Calculated properties

| Formula | Space group | Case | Method | Remark | Result | expt. |
|---|---|---|---|---|---|---|
| Ge3SeTe2 | C2/m | pressurized to 3 GPa | DFT-r2SCAN | - | lattice constant a 7.059 Å; lattice constant b 12.23 Å; lattice constant c 7.047 Å; density 6.395 g/cm³; mean distance to the nearest neighbour 2.837 Å; shortest distance from Se to its first shell of neighbours 2.807 Å | - |
| SiO2 | C222_1 | biaxial ε_∥ = +1%, (001) plane | DFT-r2SCAN | doubtful | strain normal to the (001) plane 0.091 % | - |
| MoNi | P4/mmm | +0.8% biaxial strain in the (001) plane | DFT-r2SCAN | - | strain normal to the (001) plane -0.934 % | - |
| Mo2TiB6 | R-3m | - | DFT-PBE | - | density of states within about 0.2 eV of the Fermi level 0.427 states/eV per atom | - |
| PdCo3 | Imm2 | ferromagnetic (100) planes stacked antiferromagnetically | LDA (VWN) | - | calculated band gap 0.00 eV | - |
| FeTiSc2O6 | Amm2 | - | DFT-PBE | - | largest spin moment on one atom 3.440 μB | - |
| ordered WS1.25Se0.75 | P3m1 | biaxial ε_∥ = -2%, (0001) plane | PBE0 | - | calculated band gap 1.71 eV | - |
| H2S | P42nm | - | DFT (LDA) | - | volume 11.9 Å³ per atom | H2S (P42): volume = 15.50 Å³/atom (diffraction) |
| cubic K2TeCl6 | Fm-3m | - | DFT-PBEsol | - | lattice constant a 10.03 Å; density 2.758 g/cm³; mean distance to the nearest neighbour 2.754 Å | a = 10.16 Å (K2PtCl6 type (J1_1)); K2TeCl6 (phase not stated): density = 2.645 g/cm³ |
| Zr3SrBa2O9 | P-3m1 | - | DFT-PBE | - | electron effective mass 0.50 electron masses | - |
| CaF2 | Fm-3m | +3% uniaxial strain along [001] | DFT-PBEsol | - | density 3.192 g/cm³; mean distance to the nearest neighbour 2.364 Å; shortest distance from F to its first shell of neighbours 2.364 Å; longest distance from F to its first shell of neighbours 2.364 Å; mean transverse strain -0.644 % | unstrained CaF2 (CaF2 type, Fm-3m): density = 3.18 g/cm³ |
| GaInCu2O4 | P-3m1 | - | PBE+D3(BJ) | - | volume 12.7 Å³ per atom | - |
| Zn4ZrSrSb4 | P2/m | - | PET-OMat-S (machine-learned potential) | - | lowest optical phonon at the zone centre (negative if imaginary) 26.74 cm⁻¹ | - |
| B2 GaCo | - | biaxial ε_∥ = -1.5%, (001) plane | DFT-r2SCAN | - | density 9.361 g/cm³; mean distance to the nearest neighbour 2.457 Å; shortest distance from Co to its first shell of neighbours 2.457 Å; longest distance from Co to its first shell of neighbours 2.457 Å; strain normal to the (001) plane 2.275 % | - |
| Ti2NiFeO6 | R3 | - | SevenNet-0 (machine-learned potential) | - | bulk modulus 131 GPa | - |
| Ta2HfVSi2 | Amm2 | pressurized to 6 GPa | DFT-PBE | - | density of states within about 0.2 eV of the Fermi level 0.717 states/eV per atom | - |
| SnZrTe4 | - | freestanding sheet, uniaxial ε = +1.6% along the shortest lattice translation | DFT (LDA) | - | lattice constant a 3.943 Å; lattice constant b 7.060 Å; mean distance to the nearest neighbour 2.878 Å; height between the outermost atoms 3.530 Å; shortest distance from Zr to its first shell of neighbours 2.867 Å; longest distance from Zr to its first shell of neighbours 2.870 Å | - |
| ordered Sn0.5Ge0.25Si0.25 | Pmm2 | (001) biaxial strain, ε_∥ = +3%, ε_⊥ = 0 | PET-OMat-S (machine-learned potential) | - | energy relative to the unstrained cell 16.46 meV/atom; mean in-plane stress, positive in tension 2.892 GPa | - |
| SnAl2MgO6 | P-3m1 | biaxial ε_∥ = -1%, (0001) plane | DFT-HSE06 | - | calculated smallest direct gap 1.387 eV | - |
| AlGaO3 | R3c | biaxial ε_∥ = -1.5%, (10-10) plane | PET-OMAD-S (machine-learned potential) | - | energy relative to the unstrained cell 5.402 meV/atom; mean in-plane stress, positive in tension -6.492 GPa | - |
| ordered Ga0.75Al0.25N | P-43m | under uniaxial strain of +1% in the [111] direction, other dimensions fixed | DFT-PBE | - | energy relative to the unstrained cell 1.280 meV/atom; uniaxial stress, positive in tension 3.723 GPa | - |
| TlSe | Pm-3m | - | DFT (LDA) | - | density of states within about 0.2 eV of the Fermi level 0.763 states/eV per atom; mean Fermi velocity 5.728 10⁵ m/s; energy relative to the I4/mcm structure 146.3 meV/atom | - |
| GaInPAs | P3m1 | -1% strain applied along the [0001] axis | PET-OMat-S (machine-learned potential) | without LO-TO splitting | highest zone-center phonon 327 cm⁻¹ | - |
| SnZrTe | P4/nmm | - | DFT (LDA) | - | bulk modulus 98 GPa | - |
| ordered AgCl0.5Br0.5 | R-3m | biaxial ε_∥ = +3%, (0001) plane | GFN1-xTB (tight binding) | - | calculated smallest direct gap 1.699 eV | - |
| Ni2Pt2GeSi3 | Pm | biaxial ε_∥ = -2.4%, (010) plane | DFT-PBE | - | density of states within about 0.2 eV of the Fermi level 0.258 states/eV per atom | - |
| SnSiO4 | C2 | +1.5% uniaxial strain along [010], other dimensions held | DFT-PBE | - | hole mass (harmonic mean over directions) 1.918 m_e; energy relative to the unstrained cell 0.454 meV/atom; uniaxial stress, positive in tension 0.880 GPa | - |
| ilmenite CdSnO3 | R-3 | +2.4% uniaxial strain along [0001], other dimensions held | DFT (LDA) | - | electron effective mass 0.15 electron masses | - |
| Si5Ge3Sn2 | R3m | +1.5% biaxial strain in the (0001) plane | AM05 | - | density of states within about 0.2 eV of the Fermi level 0.055 states/eV per atom | - |
| SnRuSr2O6 | I4/m | +2.4% strain applied along the [100] axis | DFT-PBE | not the ground state | magnetic moment 0.20 μB per atom | - |
| Fe3O4 | Fd-3m | biaxial ε_∥ = +1.6%, (110) plane | DFT-PBEsol | not the ground state | magnetic moment 0.86 μB per atom | unstrained Fe3O4 (inverse spinel, Fd-3m): saturation moment per atom = 0.58 μB (saturation at absolute zero) |
| Ca2BiNbO6 | I4/m | - | SevenNet-l3i5 (machine-learned potential) | - | formation energy -2.33 eV per atom | - |